{"formula": "CsRb2ReO4", "sg": "I-4", "case": "+2.4% biaxial strain in the (001) plane", "xc": "HSE06 hybrid DFT", "atomic volume [Å³ per atom]": 22.8}
{"formula": "ScAgCuIn", "sg": "F-43m", "case": "-2% biaxial strain in the (001) plane", "xc": "r2SCAN meta-GGA", "ρ [g cm⁻³]": 7.838, "average nearest-neighbour interatomic distance [angstrom]": 2.837, "shortest Sc–neighbor distance in the first coordination shell [angstrom]": 2.837, "maximum distance from Sc to its first-shell neighbors [angstrom]": 2.837, "out-of-plane strain ε⊥ for the (001) orientation [%]": 3.235}
{"formula": "Sn2PtS3Se3", "sg": "P3m1", "case": "-2.4% uniaxial strain along [0001]", "xc": "mTASK", "calculated band gap [eV]": 0.81}
{"formula": "AuVO3", "sg": "Cm", "xc": "r2SCAN meta-GGA", "me* [m0]": 0.92}
{"formula": "Ba3Br2Cl4", "sg": "Amm2", "xc": "optB88-vdW", "remark": "doubtful", "hole eff. mass (directional harmonic avg.) [m0]": 1.949}
{"formula": "fcc calcium", "case": "+1.5% uniaxial strain along [111]", "xc": "MACE-MPA-0 (machine-learned potential)", "atomic volume [Å³ per atom]": 43.1, "expt.": "unstrained Ca (Fm-3m): volume = 43.34 Å³/atom (diffraction)"}
{"formula": "platinum disulfide", "sg": "P63mc", "case": "+1.6% biaxial strain in the (0001) plane, other dimensions held", "xc": "LDA (VWN)", "calculated minimum vertical band gap [eV]": 0.940}
{"formula": "La4SnSe2S", "sg": "I4/mmm", "xc": "r2SCAN meta-GGA", "ρ [g cm⁻³]": 6.040, "average nearest-neighbour interatomic distance [angstrom]": 3.050, "lattice parameter a [angstrom]": 6.203, "unit-cell parameter c [angstrom]": 12.35, "average distance d_avg from Se to the 6 nearest atoms [angstrom]": 3.098, "average distance d_avg from S to the 6 nearest atoms [angstrom]": 3.062}
{"formula": "Cu2HgSnSe2STe", "sg": "Cm", "xc": "DFT (PBEsol)", "calculated band gap [eV]": 0.00}
{"formula": "Rb2KPdCl6", "sg": "I4/m", "xc": "HSE06 hybrid DFT", "calculated band gap [eV]": 0.00}
{"formula": "ordered MgAuAl0.75Ga0.25", "sg": "P-43m", "xc": "AM05", "N(E) within ~0.4 eV of EF [states/eV per atom]": 0.375}
{"formula": "FeMn2Pt2Ni4", "sg": "Immm", "xc": "DFT (PBEsol)", "remark": "not the ground state", "average distance d_avg from Mn to the 12 nearest atoms [angstrom]": 2.581}